According to PET-OMat-S (machine-learned potential), I substituting for Se in rock-salt LaSe (Fm-3m) (1 in 16) has a substitution energy of 2.00 eV.

According to MACE-MPA-0 (machine-learned potential), the neutral Cu vacancy in 3R-CuScO2 (28-atom cell, from the pure elements) has a defect formation energy of 0.81 eV.

At the optB88-vdW level, C substituting for N (site 1 of 3) in Hf3ZrN4 (Pmmm) (6.25% C) shows a density of states within about 0.4 eV of the Fermi level of 0.289 states/eV per atom.

At the TPSS level, B substituting for C (site 3 of 5) in SiC (P3m1) (5% B) shows a calculated widest gap near the Fermi level of 1.091 eV and a calculated gap between filled and empty levels of 0.000 eV. In the lab, undoped SiC (4H, P63mc) shows a band gap of 3.2 eV (indirect).

At the DFT-PBE level, Pb substituting for Al in Al1 C1 Ta1 Zr1 (P-3m1, trigonal) (12.5% Pb) shows a lattice constant a of 3.218 Å, a lattice constant c of 14.32 Å, a mean distance from the doped site to its 12 nearest neighbours of 3.121 Å and a change in volume per atom of 1.128 %.

At the MACE-MPA-0 (machine-learned potential) level, the (001) rutile HfO2 surface (6.4 Å film) shows a surface energy of 1.52 J/m2.

According to DFT (r2SCAN), tetragonal SrTiO3 (I4/mcm) has a calculated widest gap near the Fermi level of 2.407 eV and a calculated gap between filled and empty levels of 2.407 eV. Experimentally, it has a band gap of 3.22 eV (perovskite, single crystal, 8 K, photoluminescence).

According to DFT-PBEsol, a slab model of the (010) surface of O5 Ta2 (about 13 Å thick, with S for the outermost O) has a mean distance to the nearest neighbour of 2.043 Å, a height between the outermost atoms of 12.99 Å and a distance from a replaced site to the nearest atom of the rest of the film of 2.320 Å.

At the optB88-vdW level, the (001) orthorhombic PtSi surface (8.9 Å film) (remark: doubtful: it includes the strain energy of another functional's geometry) shows a surface energy of 1.58 J/m2.

According to DFT-PBEsol, the (001) Ge1 Si2 surface (C2/m, monoclinic) (10.0 Å film, hydrogen-capped) has an ionization energy of 4.87 eV.

At the HSEsol level, a freestanding sheet of 3R-MoSSe (R3m, rhombohedral) (1 layer) (remark: doubtful) shows an electron affinity of 4.23 eV.

At the DFT-PBEsol level, the (100) surface of Ta5VC6 (C2/m) (6.6 Å film) (remark: doubtful: it includes the strain energy of another functional's geometry) shows a surface energy of 1.62 J/m2.